[SevenNet-0 (machine-learned potential)] In4Al2PSb5 (P3m1, #156): volume = 32.4 Å³/atom
[DFT (r2SCAN)] ordered In0.75Al0.25P0.75As0.25 (P3m1, #156): hole mass (harmonic mean over directions) = 0.220 m_e
[DFT (PBEsol)] K2TlInO2Se2 (Pmm2, #25), applied [100]–[001] shear of +3.6%: mean distance to the nearest neighbour = 2.378 Å, shortest distance from Se to its first shell of neighbours = 2.583 Å, longest distance from Se to its first shell of neighbours = 2.642 Å
[DFT (PBE)] ordered ZnSn0.5Ge0.5O3 (R3, #146), pressure: 16 GPa: volume = 10.1 Å³/atom
[SevenNet-l3i5 (machine-learned potential)] TiSi3O8 (P3m1, #156): energy of formation = -2.83 eV/atom
[DFT (PBEsol)] NiZnTi2O6 (R3), -3% uniaxial strain along [1-100] (remark: doubtful): hole mass (harmonic mean over directions) = 2.200 m_e
[rev-vdW-DF2] orthorhombic GeS: lattice constant a = 10.57 Å, lattice constant b = 3.684 Å, lattice constant c = 4.279 Å, density = 4.174 g/cm³, mean distance to the nearest neighbour = 2.460 Å, shortest distance from S to its first shell of neighbours = 2.460 Å; vs experimental value: a = 10.44, b = 3.65, c = 4.3 Å (diffraction, on the paper's own axes), density 4.24 g/cm³ (orthorhombic)
[MACE-MPA-0 (machine-learned potential)] Mg6ZnS7 (R-3m, #166), -0.75% [0001] uniaxial strain: energy relative to the unstrained cell = 0.390 meV/atom, uniaxial stress, positive in tension = -0.946 GPa
[DFT (PBEsol)] Cd7Sb (P4/mmm) (remark: doubtful): density of states within about 0.2 eV of the Fermi level = 0.409 states/eV per atom
[DFT (PBE)] ordered PtGe0.5Si0.5 (Pmc21, #26), biaxially strained by +2% in the (001) plane, cell otherwise fixed: mean distance to the nearest neighbour = 2.463 Å, shortest distance from Pt to its first shell of neighbours = 2.411 Å, longest distance from Pt to its first shell of neighbours = 3.058 Å
[revPBE] tausonite (SrTiO3): mean electron mass = 0.60 m_e; vs experimental value: electron mass 1.5 mₑ (a cyclotron mass, at a low temperature, by quantum oscillations, on electron-doped single crystals)
[HSE06@PBE] ordered Na0.5Li0.5NbO3 (R3, #146): calculated band gap = 5.07 eV
[AM05] YRu2 (P63/mmc) (remark: doubtful: it includes the strain energy of another functional's geometry): energy of formation = -0.23 eV/atom
[HSE06@PBE] Al3P2As (P3m1, #156), constrained to the Ga3P2As lattice: calculated smallest direct gap = 3.286 eV
[DFT (PBEsol)] ordered MgGe0.5Si0.5N2 (I-4, #82), pressure: 10 GPa: volume = 10.6 Å³/atom
[EAM (force field)] TaWMo2 (P2/m, #10): volume = 16.2 Å³/atom
[DFT (r2SCAN)] AlB2-type TiB2 (P6/mmm, #191), (11-20)-plane biaxial strain: -2% (remark: without LO-TO splitting): top optical phonon = 947 cm-1
[PET-MAD-S 1.6 (machine-learned potential)] W2MoO9 (Cmmm, #65), -1.6% [001] uniaxial strain: energy relative to the unstrained cell = 6.630 meV/atom, uniaxial stress, positive in tension = -9.152 GPa
[rSCAN] LuPt5 (P6/mmm, #191): density of states within about 0.2 eV of the Fermi level = 0.684 states/eV per atom
[DFT (r2SCAN)] Y3CuAg2Mg3 (Amm2, #38): volume = 22.7 Å³/atom
[DFT (PBE)] SrPb3S2Se2 (R-3m, #166): calculated smallest direct gap = 0.809 eV
[MACE-MPA-0 (machine-learned potential)] cubic Cs2NaFeF6 (Fm-3m, #225): volume = 18.0 Å³/atom; vs experimental value: volume 16.68 Å³/atom (diffraction)
[HSE06@PBE] Mg2CdZnTe4 (P1): calculated band gap = 2.07 eV
[DFT (PBE)] ordered TlCl0.5I0.5, sheet, +6% in-plane biaxial strain: calculated band gap = 2.67 eV
[PBE+D3(BJ)] CdCl2-type NiCl2, pressure: 3 GPa: largest spin moment on one atom = 1.430 μB; vs experimental value: NiCl2 (R-3m) at ambient pressure: ordered moment 2.11 μB (for Ni)
[DFT (PBEsol)] VNbMo2O10 (P4mm, #99), applied [001]–[100] shear of +3.6%: density of states within about 0.4 eV of the Fermi level = 0.264 states/eV per atom, spin polarisation near the Fermi level = -4.31 %, largest spin moment on one atom = 0.481 μB
[MACE-MPA-0 (machine-learned potential)] VNbN2 (P321): lowest optical phonon at the zone centre (negative if imaginary) = -99.61 cm⁻¹
[PBE+D3(BJ)] 1T'-TaTe2 (C2/m), -3% uniaxial strain along [100]: density of states within about 0.2 eV of the Fermi level = 0.356 states/eV per atom, energy relative to the unstrained cell = 4.950 meV/atom, uniaxial stress, positive in tension = -2.179 GPa
[DFT (PBEsol)] GeWO5 (I4mm, #107), pressure: 4.5 GPa: volume = 15.6 Å³/atom
[rSCAN] WSe2, sheet: ionization energy = 5.37 eV
[HSE06@PBE] Sn2HfGeP4 (Cm, #8): calculated band gap = 1.03 eV
[DFT (PBEsol)] NdFeS3 (Pm-3m, #221): density of states within about 0.2 eV of the Fermi level = 2.181 states/eV per atom, spin polarisation near the Fermi level = 37.22 %, largest spin moment on one atom = 3.114 μB